1. PtBi2 (110) (#58), 8.6 Å thin film: r²SCAN calculated band gap 0.00 eV; vs lab value: bulk PtBi2 (phase not stated): band gap = 0 eV (a metal, no gap)
2. LiCrSe2 (P-3m1): LDA+U largest spin moment on one atom 3.287 μB
3. SrY2O4 (Cmcm), Na substituting for Sr, 1 in 4: SCAN+rVV10 (remark: doubtful: it includes the strain energy of another functional's geometry) substitution energy 4.89 eV
4. Ba3Tb2O5Cl2 (I4/mmm), Br substituting for Cl, 1 in 4: HSE06 calculated gap between filled and empty levels 3.740 eV, net spin moment of the cell 24 μB, largest spin moment on one atom 5.877 μB
5. Sc4HfTiO10 (#8), neutral Ti-on-Sc antisite (site 2 of 4), cell size N_atoms = 48: r2SCAN+D3(BJ) net spin moment of the cell 1 μB, largest spin moment on one atom 0.448 μB
6. TiNi4P2 (#136): PET-OMat-S (machine-learned potential) bulk modulus 192 GPa
7. VSn2TaSe8 (P2/m): HSE06+D3(BJ) net moment 0.13 μB/atom
8. Sc5IrIn4 (#123): MACE-MPA-0 (machine-learned potential) elastic constant C44 55.49 GPa, Poisson's ratio (Hill average) 0.283, longitudinal speed of sound in a polycrystal 4.189 km/s, transverse speed of sound in a polycrystal 2.305 km/s, elastic Debye temperature 275.1 K
9. ordered AlAs0.75Sb0.25 (#8): r²SCAN energy of formation -0.51 eV/atom
10. CoOsF6 (R-3), (11-20) surface, 7.8 Å film: HISS calculated band gap 3.24 eV
11. NbCo4Al5 (110) (#123), 4.0 Å thin film: PBEsol work function 4.65 eV
12. Mn2Rh3Ge, thin film exposing the (010) face, approximately 13 Å thick, indexed in the ordered unit cell, with Re on the outermost Mn sites: r²SCAN calculated band gap 0.00 eV
13. Sn8Bi2As3P (Pm): HSE06 density of states within about 0.4 eV of the Fermi level 0.326 states/eV per atom
14. NbS2 (P-6m2), sheet, 3 layers: rVV10 work function 6.25 eV
15. ordered W0.5Mo0.5Si (#99): r²SCAN lattice constant a 3.173 Å, lattice constant c 5.545 Å
16. ScGeTe (P4/nmm): PBEsol (remark: without LO-TO splitting) top optical phonon 228 cm-1
17. Z phase (NbCrN): r²SCAN volume 11.1 Å³/atom; vs lab value: volume = 11.36 Å³/atom (diffraction)
18. Tl2HfSe3 (010) (#11), 7.9 Å thin film: HSE06 calculated band gap 2.66 eV
19. NbMo3S8 (#8), 2D sheet, 1 monolayer: r²SCAN (remark: doubtful: it includes the strain energy of another functional's geometry) energy of formation -1.04 eV/atom
20. Hf2TaNb3C6 (P-3m1), neutral C vacancy (next to 3 Hf and 3 Nb), 48-atom cell, from the pure elements: r²SCAN (remark: doubtful) defect formation energy 1.12 eV
21. Ba2GeP2 (#14), Sb atom occupying a Ge lattice site, substituted fraction x = 1/8: optPBE-vdW calculated widest gap near the Fermi level 0.354 eV, calculated gap between filled and empty levels 0.000 eV
22. FeCo3Ni3 (#176): EAM (force field) bulk modulus 166 GPa
23. Sc2TiVO6 (R3), neutral Sc vacancy (site 2 of 2), 40-atom cell, from the pure elements: AM05 (remark: not the ground state; doubtful: it includes the strain energy of another functional's geometry) defect formation energy 4.46 eV
24. HfTiVSe6 (#8): HSE06+D3(BJ) net moment 0.17 μB/atom
25. Au6Ag2Ge (#65), neutral Ag-on-Au antisite (next to 2 Ag, 7 Au and 2 Ge), cell size N_atoms = 27: r²SCAN (remark: doubtful: the cells may differ in a second way, such as a distortion that only some of them made, so their differences needn't come from the stated change) largest shift of a host atom 0.227 Å
26. SnTe (Pnma), sheet, 2 layers: r²SCAN calculated smallest direct gap 0.634 eV; vs lab value: SnTe (ferroelectric distorted rock salt, 1 unit cell thick, Fm-3m): band gap = 1.5 eV (few layers, film, 0.63 nm, (001) face, 4.7 K, scanning tunneling spectroscopy)
27. KGeH3 (Pmn21): r²SCAN calculated widest gap near the Fermi level 2.910 eV, calculated gap between filled and empty levels 2.910 eV
28. La2Ir5B4 (#69), neutral vacant Ir site (site 1 of 3), cell size N_atoms = 33: r²SCAN density of states within about 0.4 eV of the Fermi level 0.253 states/eV per atom
29. In4AsP3S8Se8 (#5): PBEsol energy of formation -0.27 eV/atom
30. cubic TaC: optPBE-vdW density of states within about 0.4 eV of the Fermi level 0.317 states/eV per atom
31. CoNi2Al2, thin film exposing the (001) face, approximately 7 Å thick, indexed in the ordered unit cell, with Ag on the outermost Ni sites: HSE06 (remark: doubtful) work function 4.36 eV
32. WMo2VSe8 (#25): MS-PBEl density of states within about 0.4 eV of the Fermi level 0.358 states/eV per atom